* Si20H46N2O2Zn2 [P-1]: HSE06+D3 volume 14.2 Å³/atom
* Cu2SnTe3 [Imm2], 1 GPa: PET-OMat-S (machine-learned potential) volume 28.8 Å³/atom
* C3Ti2V2 [C2/m], (001)-plane biaxial strain: -1.5%: r2SCAN volume 10.6 Å³/atom
* HLaS [P-6m2], 3 GPa: LDA volume 16.7 Å³/atom
* Sc2SiSe [R-3m]: PBEsol volume 19.8 Å³/atom
* Nb7Sn [I4/mmm], (110)-plane biaxial strain: +1.2%: MACE-MPA-0 (machine-learned potential) volume 18.7 Å³/atom
* Mg4RhNi2Ag [R-3m]: SevenNet-0 (machine-learned potential) volume 15.5 Å³/atom
* Ag3Cu3Ga2 [Pmmm]: LDA volume 13.9 Å³/atom
* Al4As5Ga [I-4m2]: MACE-MPA-0 (machine-learned potential) volume 23.4 Å³/atom
* MgCd2Zn2O5 [I-4m2]: SCAN+rVV10 volume 13.4 Å³/atom
* Ca2Ni3CuSiGe [P3m1]: PBEsol volume 17.0 Å³/atom
* AlAu4Ga3O8 [P1]: MACE-MPA-0 (machine-learned potential) (remark: doubtful: it relaxed to a cell whose proportions differ from the given one's by over 8%) volume 16.5 Å³/atom
* Ag5Cu3 [P2/m]: N12 volume 15.1 Å³/atom
* GaLaPtSi [Cmcm]: HSE06 volume 20.4 Å³/atom
* SZr [P4/nmm], [100] axis strained uniaxially by +2%: LDA volume 17.0 Å³/atom [expt.: unstrained SZr (P4/nmm): volume 19.88 Å³/atom (diffraction)]
* CN2OSe2 [P212121], 1 GPa: PET-OMat-S+D3(BJ) (machine-learned potential) volume 16.7 Å³/atom